| Crystal | Symmetry | Case | measured | Functional | Result |
|---|---|---|---|---|---|
| tetragonal Cu2 Lu1 O2 Sc1 Se2 | P4mm, #99 | - | - | r2SCAN | unit-cell edge length a 3.749 Å; lattice parameter c 8.733 Å; D_calc 7.265 g/cm3; average nearest-neighbour interatomic distance 2.310 Å; avg. distance from Se to its 4 NNs 2.504 Å |
| FeSi2 | Cmce | - | a = 9.879, b = 7.799, c = 7.839 Å (on the paper's own axes) | r2SCAN | unit-cell edge length a 9.814 Å; b lattice parameter 7.704 Å; lattice parameter c 7.755 Å |
| hexagonal Cu5Si (pentacopper silicide) | P-62m, #189 | - | Cu5Si (cubic, P4332): density 7.9 g/cm³ | r2SCAN | unit-cell edge length a 4.404 Å; lattice parameter c 4.113 Å; D_calc 8.312 g/cm3; average nearest-neighbour interatomic distance 2.510 Å; minimum nearest-neighbour distance 2.492 Å |
| wurtzite cadmium(II) selenide | P63mc, #186 | - | a = 4.299, c = 7.011 Å (wurtzite) | r2SCAN | unit-cell edge length a 4.340 Å; lattice parameter c 7.077 Å |
| 2H-YCuO2 | P63/mmc | Li substituting for Cu, 1 in 8 | - | r2SCAN | unit-cell edge length a 3.525 Å; lattice parameter c 11.37 Å; avg. dopant–NN distance (2 neighbors) 1.814 Å; volume change per atom -0.139 % |
| LaRuIrP2 | P4/nmm | - | - | r2SCAN | unit-cell edge length a 4.226 Å; lattice parameter c 9.507 Å; D_calc 9.667 g/cm3; average nearest-neighbour interatomic distance 2.536 Å; minimum nearest-neighbour distance 2.365 Å |
| rhombohedral In2 N3 Ti5 | R-3m, #166 | germanium at the indium position, 1/8 substitution | - | r2SCAN | unit-cell edge length a 3.051 Å; lattice parameter c 49.00 Å; avg. dopant–NN distance (12 neighbors) 2.971 Å; volume change per atom -1.212 % |
| monoclinic Pd3 Si1 Sr1 | C2/m, #12 | platinum at the palladium position (12-fold site), 1/18 substitution | - | r2SCAN | unit-cell edge length a 8.453 Å; b lattice parameter 8.479 Å; lattice parameter c 5.274 Å; avg. dopant–NN distance (2 neighbors) 2.395 Å; volume change per atom -0.093 % |
| triclinic ordered PbS0.5Te0.5 | P-1, #2 | tin at the lead position (next to 4 S and 2 Te), 1/16 substitution | - | r2SCAN | unit-cell edge length a 4.406 Å; b lattice parameter 7.576 Å; lattice parameter c 7.701 Å; avg. dopant–NN distance (6 neighbors) 3.041 Å; volume change per atom -0.493 % |
| 2H-tantalum disulphide | - | molybdenum at the tantalum position, 1/8 substitution | - | r²SCAN+D3(BJ) | unit-cell edge length a 3.307 Å; lattice parameter c 12.09 Å; avg. dopant–NN distance (6 neighbors) 2.438 Å; volume change per atom -0.740 % |
| rhombohedral Ca2 Ni1 Rh3 | R-3m, #166 | - | - | r2SCAN | unit-cell edge length a 5.308 Å; lattice parameter c 12.47 Å |
| tetragonal Cu4 S4 Zr1 | I-42m, #121 | - | - | HSE06 | unit-cell edge length a 5.595 Å; lattice parameter c 10.83 Å; D_calc 4.641 g/cm3; average nearest-neighbour interatomic distance 2.359 Å; minimum nearest-neighbour distance 2.337 Å |